{"formula": "(10-10)-oriented hexagonal NSr₃Tl surface", "sg": "P6₃/mmc", "xc": "r²SCAN+rVV10", "work function [eV]": 3.09}
{"formula": "Cu3PSe4", "sg": "Pmn21", "xc": "DFT (r2SCAN)", "volume [Å³/atom]": 20.4, "experiment": "volume = 20.45 Å³/atom (diffraction)"}
{"formula": "orthorhombic GePtS", "sg": "Pca2₁", "xc": "AMSET (on r²SCAN's bands)", "mobility of electrons in the cell [cm²/(V s)]": 467.8, "mobility of holes in the cell [cm²/(V s)]": 171.2}
{"formula": "α-O₇P₂Sn₂", "xc": "DFT (r2SCAN)", "magnetic moment [μB/atom]": 0.00}
{"formula": "(001)-oriented triclinic BiCa₂MnO₆ surface", "sg": "P-1", "xc": "DFT (r2SCAN)", "surface energy [J/m2]": 0.97}
{"formula": "rhombohedral Bi₂S₂Se", "sg": "R-3m", "xc": "hybrid DFT (HSE06)", "calculated band gap [eV]": 1.22}
{"formula": "orthorhombic ErGaPd", "sg": "Pnma", "xc": "DFT (r2SCAN)", "shear modulus [GPa]": 27, "Young's modulus [GPa]": 74}
{"formula": "monoclinic AlH₆K₃", "sg": "P2₁/c", "xc": "DFT (r2SCAN)", "density [g/cm³]": 1.65, "energy above competing phases [meV/atom]": 11, "cohesive energy [eV/atom]": 2.32}
{"formula": "Al2SiTe", "sg": "I-42d", "xc": "derived from diffusion Monte Carlo on cohesion (with LDA's fixed nodes) and from the RPA on formation and cohesion (on r²SCAN's orbitals)", "shortfall of the RPA's cohesive energy [eV per atom]": 0.20}
{"formula": "orthorhombic As₃LaZn₃", "sg": "Pnma", "xc": "r²SCAN+rVV10", "bulk modulus [GPa]": 73}
{"formula": "(1-10)-oriented triclinic BaLaO₆RuZn surface", "sg": "P1", "xc": "DFT (r2SCAN)", "remark": "may be polar", "surface energy [J/m2]": 1.16}
{"formula": "tetragonal MoO₆Y₂", "sg": "P4₂/mnm", "xc": "DFT (r2SCAN)", "formation energy [eV/atom]": -3.08}
{"formula": "rhombohedral AlO₃V", "sg": "R-3", "xc": "PBEsol+DMFT at 600 K", "magnetic ions' share of the states at the poorer edge of the gap by DMFT, taken as 0 if there is no gap or a wide band sets it [%]": 88}
{"formula": "tetragonal ordered Cd₀.₇₅Zn₀.₂₅Te", "sg": "I-42m", "xc": "DD-RSH-CAM with spin-orbit coupling", "calculated excess of the least direct gap over the band gap by DD-RSH-CAM [eV]": 0.00}
{"formula": "RbBa2I5", "sg": "P21/c", "xc": "DFT (r2SCAN)", "formation energy [eV/atom]": -2.02}
{"formula": "orthorhombic HN₃Si₂", "sg": "Cmc2₁", "xc": "r²SCAN+rVV10", "density [g/cm³]": 2.77, "energy above competing phases [meV/atom]": -15, "cohesive energy [eV/atom]": 5.53}